Calculated properties

| Formula | Space group | Case | measured | Theory | Remark | Result |
|---|---|---|---|---|---|---|
| AlCl3 | - | nanosheet | - | r2SCANh | - | computed minimum direct band gap 6.996 eV |
| Sn2GeTe3 | P-3m1 | -1.2% axial strain in the [1-100] direction | - | PET-OMAD-S (machine-learned potential) | - | elastic strain energy 0.537 meV atom⁻¹; uniaxial normal stress (compression negative) -0.495 GPa |
| LaBiAl2O6 | R32 | -0.75% equibiaxial strain in (0001) | - | PBE | - | hole effective mass (harmonic mean over directions) 1.957 m₀; elastic strain energy 1.821 meV atom⁻¹; mean in-plane stress (negative in compression) -3.183 GPa |
| Li4Nb3Mn3Te2O16 | Cm | +2.4% axial strain in the [010] direction | - | PBE | not the ground state | hole effective mass (harmonic mean over directions) 7.723 m₀; largest atomic spin magnetic moment 3.998 μB; elastic strain energy 3.198 meV atom⁻¹; uniaxial normal stress (compression negative) 3.336 GPa |
| cubic perovskite PbTiO3 | - | input space group Pmmm, No. 47 | - | PBE | - | computed band gap 1.66 eV |
| Ta2O5 | Cm | +4.5% uniaxial strain along [001] | unstrained Ta2O5 (Amm2): band gap = 4.0 eV (powder, diffuse reflectance) | HSE06@PBE | - | computed minimum direct band gap 4.916 eV |
| WO2F2 | Pmc2_1 | - | - | rev-vdW-DF2 | - | a-axis lattice constant 6.522 Å; b lattice parameter 3.886 Å; lattice parameter c 7.703 Å; ρ_calc 4.318 g cm⁻³; mean NN distance 1.820 Å; minimum first-shell distance around W 1.779 Å |
| BiSb3SeTe5 | Cm | - | - | HSE03 | - | computed minimum direct band gap 0.321 eV |
| Ta3TiC4 | Pm-3m | - | - | MACE-MPA-0 (machine-learned potential) | - | V/N 10.9 Å³/atom |
| VFeP2S6 | C2 | 4 GPa | - | PBEsol | - | total magnetic moment per atom 0.10 μB/atom |
| GaAlO3 | R3c | - | - | PBE | - | ΔE relative to the R32 configuration -6.400 meV atom⁻¹ |
| Cd2HgZn3Te6 | P3m1 | P3m1-ordered, unlike-pair fraction 40% | - | Stillinger-Weber (force field) | - | V/N 31.0 Å³/atom |